DFT (LDA) predicts that 2H-WSe2 has a volume of 19.6 Å3/atom. Experiment gives it a volume of 20.26 Å³/atom (diffraction).

PBE+D3(BJ) predicts that MgTiO3 (space group P4mm) has a volume of 12.5 Å3/atom. As measured, MgTiO3 (R-3) has a volume of 10.25 Å³/atom (diffraction).

DFT (PBEsol) gives TiWCB (space group R3m) (on the lattice of TiWCN) a mean nearest-neighbour distance of 2.135 Å and a mean distance between the boron site and the 6 closest atoms of 2.166 Å.

MACE-MPA-0+D3(BJ) (machine-learned potential) gives Ba2SnTi3O9 (space group P4/mmm) a formation energy of -3.02 eV atom⁻¹.

vdW-DF-C09 gives NbWS4 (space group P-6m2) a volume of 18.0 Å3/atom.

DFT (PBEsol) predicts that clinoenstatite (MgSiO3) (+0.8% biaxial strain in the (010) plane) has an electron effective mass of 0.42 mₑ.

SCAN gives Sr2HfZrO6 (space group Fm-3m) a hole effective mass mh* harmonically averaged over directions of 1.259 mₑ.

hybrid DFT (HSE06) gives Ga6PAs5 (space group Cm) a calculated minimum direct energy gap of 1.562 eV.